Computed values

* AsMn4P2Si (Pmm2): r2SCAN logarithmic volume derivative of the magnetic moment 1.07, bulk modulus (K) 84.9 GPa
* IrO4Pt (P2/m): r2SCAN bandgap calculated with spin–orbit coupling (SOC) 0.00 eV
* BaInSn4 (F-43m), 119Sn Mössbauer spectrum: r2SCAN δ(Sn) relative to CaSnO3 or SnO2 2.56 mm/s, tin quadrupole splitting Δ -0.48 mm/s, electric field gradient V_zz at Sn 5.85 ×10²¹ V/m², EFG asymmetry parameter η at the Sn site 0.00
* Ba5F5GaLiN3 (Pnma): r2SCAN mean net atomic charge of Li from Bader analysis 0.91 e, mean net atomic charge of Ba from Bader analysis 1.51 e, mean net atomic charge of Ga from Bader analysis 1.15 e, mean net atomic charge of N from Bader analysis -1.74 e, mean net atomic charge of F from Bader analysis -0.88 e
* Cs2IrO6Sr (Fm-3m): HSE06 calculated E_g (one spin channel) 1.46 eV
* CaLaSn (I4/mmm): r2SCAN L* value 74, CIE 1976 a* coordinate 2, CIELAB b* -1, CIELAB chroma C* 2
* Au4Ga4Rb (I4/m): r2SCAN free-carrier plasma energy without interband screening 3.91 eV, smallest principal value of unscreened ħω_p 3.60 eV, lowest volume plasmon energy E_p 10.37 eV, fraction of incident sunlight absorbed by an opaque specimen 41 %, VLT (10 nm film) 15 %, width of the energy range where the principal components of Re ε differ in sign 0.00 eV
* Ag2RhY3 (P-3m1): r2SCAN bulk modulus K 85 GPa
* Ba4Mn2O7 (Cmce): r²SCAN+U electron DOS effective mass 4.4 m_0, conduction band effective density of states N_c at room temperature 2.3e+20 cm^-3, E(next same-spin CB) − E(lowest CB) 0.00 eV, hole mass 3.7 m_0, valence band DOS mass 6.9 m_0, hole effective density of states (Nv) at room temperature 4.5e+20 cm^-3
* potassium yttrium polyphosphate (P21): r2SCAN mean atomic volume 13 Å³/atom [expt.: volume = 13.05 Å³/atom (298 K, diffraction)]
* LiPa2Rb2Se6 (C2/m): r²SCAN+rVV10 E above hull 29 meV per atom, cohesive energy of the solid 4.60 eV per atom, theoretical density 5.18 g/cm³, E_form (SOC) -1.593 eV per atom
* Al5Br4La10 (I4/mcm): r²SCAN+rVV10 R at λ = 450 nm 50 %, R at λ = 550 nm 52 %, R at λ = 633 nm 52 %, R at λ = 650 nm 52 %
* TiRuRh2 (P4/mmm): r2SCAN σ_abs/V for a small spherical nanoparticle in water at λ = 400–700 nm 7.0 μm²/μm³, σ_abs/V for a small spherical nanoparticle in water at λ = 700–1350 nm 3.1 μm²/μm³
* AgAsO6Sb (C2/c): r2SCAN number of electrons in occupied 4d states per Ag atom 9.4, centre of gravity of the occupied Ag 4d states with respect to the top of the valence band -2.64 eV, number of electrons in occupied 5s states per Sb atom 0.7, centre of gravity of the occupied Sb 5s states with respect to the top of the valence band -8.66 eV, number of electrons in occupied 5p states per Sb atom 1.1, centre of gravity of the occupied Sb 5p states with respect to the top of the valence band -5.22 eV
* CuFeSb (C2/m): r2SCAN D(E_F) with spin-orbit interaction 0.44 per eV per atom
* Co2Te6V (C2/m): r²SCAN+rVV10 number of electrons in occupied 5p states per Te atom 4.2, DOS-weighted average of E − E_F over occupied Te 5p states -3.18 eV